DFT results

[r²SCAN+rVV10] CsBeCl₃ (#167): calculated band gap = 5.82 eV
[DFT (r2SCAN)] Au2In (Pnma), no spin: formation energy = -0.18 eV per atom
[DFT (r2SCAN)] GdPt₃P (#129) (remark: the magnetic order is undecided): largest atomic moment = 7.02 μB, magnetisation = 0.00 T, size of the spin polarisation at Fermi level = 0.0 %, lead of parallel spins over the best other order = -2 meV per magnetic atom
[rev-vdW-DF2] cubic rubidium perchlorate (#216): magnetic moment = 0.00 μB per atom
[DFT (r2SCAN)] Be₃Sc₂O₃(BO₃)₂ (#146): magnetic moment = 0.00 μB per atom
[hybrid DFT (HSE06)] Sb2Te3 (I-43d): calculated band gap = 1.52 eV; vs measured: Sb2Te3 (layered quintuple-layer structure, R-3m): band gap 0.2 eV (scanning tunneling spectroscopy)
[DFT (PBE)] V3Be (Pm-3n): formation energy = 0.00 eV per atom
[DFT (PBE)] CaY3H6 (P-3m1): density = 3.59 g/cm³, energy above competing phases = 28 meV/atom, cohesive energy = 3.42 eV/atom, states at Fermi level = 0.40 per eV per atom
[r²SCAN+rVV10] RbUO₃Cl (#11): density = 5.50 g/cm³, energy above competing phases = -25 meV/atom, cohesive energy = 5.73 eV/atom
[r²SCAN+U] CrO (P42/m): largest atomic moment = 3.04 μB, magnetisation = 0.53 T, lead of parallel spins over the best other order = -288 meV per magnetic atom
[r²SCAN+rVV10] KAg₂VS₄ (#121): formation energy = -0.77 eV per atom
[r²SCAN+U+V (U and V by linear response)] RbReN₃Cl₅ (#71), element: Re: largest moment of an atom by r2SCAN+U+V = 1.19 μB
[DFT (r2SCAN)] LaAuSn (P63mc): density = 9.54 g/cm³, energy above competing phases = -80 meV/atom, cohesive energy = 4.49 eV/atom, states at Fermi level = 0.11 per eV per atom
[DFT (r2SCAN)] BaSrTiO₄ (#12): density = 4.83 g/cm³, energy above competing phases = 43 meV/atom, cohesive energy = 6.11 eV/atom
[r²SCAN+U] FeVO₃ (#2): magnetic moment = 0.00 μB per atom; vs measured: FeVO3 (phase not stated): saturation moment per atom 0.03 μB (4.2 K, at 11 kG, weak net moment, vibrating coil magnetometer)
[r²SCAN+U] Li₂MoO₂ (#71): magnetic moment = 0.00 μB per atom